DFT-r2SCAN gives Ba5Sb2OTe [P4/mmm] an a-axis length of 5.222 angstrom, a c-axis lattice parameter of 12.80 angstrom, a mass density of 5.107 g cm⁻³ and a nearest-neighbor distance averaged over all atoms of 3.148 angstrom.

PET-OMAD-S (machine-learned potential) gives Bi2La3Te [Immm, no. 71] (remark: without LO-TO splitting) a maximum zone-center phonon frequency (no LO-TO splitting) of 124 cm⁻¹.

DFT-r2SCAN predicts that CGe4Pb [I-4m2, no. 119] (at 3 GPa) has a mean atomic volume of 21 A^3/atom.

MACE-MPA-0 (machine-learned potential) predicts that GeNi2Zr [P6_3/mmc, no. 194] has a ΔH_f of -0.6 eV per atom.

PET-MAD-S 1.6+D3(BJ) (machine-learned potential) gives half-Heusler RhScTe (+1.5% biaxial strain in the (001) plane) a wavenumber of the lowest-lying optical phonon at the Brillouin zone centre (negative if imaginary) of 172.2 cm⁻¹.

DFT-PBEsol gives Ag2HfTe4Zn [I-42m, no. 121] (remark: without LO-TO splitting) a maximum zone-center phonon frequency (no LO-TO splitting) of 182 cm⁻¹.

DFT (LDA) predicts that BaCu2Se2 [P-3m1] has a computed smallest direct gap of 0.584 eV. In the lab, BaCu2Se2 (Pnma) shows a band gap of 1.63 eV (diffuse reflectance).

DFT-r2SCAN predicts that AgAuNb [P6_3/mmc, no. 194] has a mean atomic volume of 17 A^3/atom.

DFT-r2SCAN gives BCuHgSe4Zn [I-4, no. 82] an electron band mass of 0.09 m0.

HISS+SOC gives dolomite-type C2MgO6Sr (-2% biaxial strain in the (0001) plane) a computed smallest direct gap of 8.390 eV.

DFT-r2SCAN gives Al3VZr2 [R-3m, no. 166] (+2.4% uniaxial strain along [0001]) an a-axis length of 5.284 angstrom, a c-axis lattice parameter of 13.37 angstrom, a mass density of 4.842 g cm⁻³, a nearest-neighbor distance averaged over all atoms of 2.803 angstrom, a shortest V nearest-neighbour distance of 2.701 angstrom and a longest V–X distance (X = first-shell neighbor) of 2.701 angstrom.

r2SCAN+D3(BJ) gives AlBaCu2 [R3m, no. 160] (on the lattice of BaMgCu2) a density of electronic states g(E) within roughly 0.2 eV on either side of the Fermi level of 0.657 states/eV per atom and a ⟨v_F⟩ of 4.747 10⁵ m/s.

DFT (LDA) predicts that Bi2Pb3S6 [R-3m, no. 166] has an incompressibility of 53 GPa.

DFT (LDA) gives Al3Ga5Sb8 [R3m, no. 160] a computed smallest direct gap of 0.165 eV.

HSE03 gives CuKO [Cmcm, no. 63] (remark: without LO-TO splitting) a maximum zone-center phonon frequency (no LO-TO splitting) of 620 cm⁻¹.

AM05 predicts that lithium peroxide (LiO) [P4_2/mnm, no. 136] (-0.8% uniaxial strain along [100]) has a computed electronic band gap of 3.0 eV. In the lab, unstrained LiO (P63/mmc) shows an optical gap of 3.0 eV (powder, 295 K, UV/Vis diffuse reflectance).

DFT-r2SCAN predicts that CoPt8 [I4/mmm, no. 139] (at 15 GPa) has a computed electronic band gap of 0.0 eV.

MACE-MPA-0 (machine-learned potential) gives CaO8P2Zr [C2/m, no. 12] a ΔH_f of -3.0 eV per atom.

DFT-PBEsol predicts that F2MgSr [R-3m, no. 166] has a wavenumber of the lowest-lying optical phonon at the Brillouin zone centre (negative if imaginary) of 31.32 cm⁻¹.

DFT-r2SCAN gives HgMg2S8Zn5 [P3m1, no. 156] an electron band mass of 0.26 m0.

DSH gives Ta2O5 [Cmmm] a computed electronic band gap of 4.7 eV. Experimentally, Ta2O5 (phase not stated) has a band gap of 3.9 eV.

HSEsol gives AlCu2InO16W4 [C2, no. 5] an incompressibility of 140 GPa.

DFT (LDA) predicts that NbPt2V [P4/mmm, no. 123] has a mean atomic volume of 15 A^3/atom.

PET-OMAD-S (machine-learned potential) gives AlHfRhRu [F-43m, no. 216] an aggregate compressional wave velocity V_P of 5.477 km s⁻¹, a transverse acoustic velocity v_T in polycrystalline form of 3.051 km s⁻¹ and a Debye temperature from elastic constants of 411.0 K.

DFT (LDA) predicts that MgLaCu2 [Fm-3m] (+3.6% biaxial strain in the (111) plane, other dimensions held) has a density of electronic states g(E) within roughly 0.2 eV on either side of the Fermi level of 0.748 states/eV per atom, a ⟨v_F⟩ of 4.100 10⁵ m/s and a mean in-plane normal stress in the tension-positive convention of 4.428 GPa.

DFT-r2SCAN gives MgPdSr [P-6m2, no. 187] a mass density of 4.479 g cm⁻³, a nearest-neighbor distance averaged over all atoms of 2.908 angstrom, an a-axis length of 4.556 angstrom, a c-axis lattice parameter of 4.503 angstrom and a ⟨d_NN⟩ (Mg site, 3-fold coordination) of 2.630 angstrom.

DFT-HSE06 gives Ca3Cu2Ga [P4/mmm, no. 123] a computed electronic band gap of 0.0 eV.

DFT-PBEsol predicts that MgRuSn [Pmmm, no. 47] (remark: without LO-TO splitting) has a maximum zone-center phonon frequency (no LO-TO splitting) of 299 cm⁻¹.

PET-MAD-S 1.6 (machine-learned potential) predicts that BaLa2Se4 [Fd-3m, no. 227] has an incompressibility of 40 GPa.

r2SCAN+D3(BJ) gives As2Bi4Se3 [P-3m1, no. 164] (-3% uniaxial strain along [1-100]) (remark: without LO-TO splitting) a maximum zone-center phonon frequency (no LO-TO splitting) of 184 cm⁻¹.

MACE-MPA-0 (machine-learned potential) predicts that Ca2MgN2 [C2/m, no. 12] has a wavenumber of the lowest-lying optical phonon at the Brillouin zone centre (negative if imaginary) of 139.4 cm⁻¹.

BEEF-vdW predicts that Cd3ZnTe4 [Cm] has a ΔH_f of -0.4 eV per atom.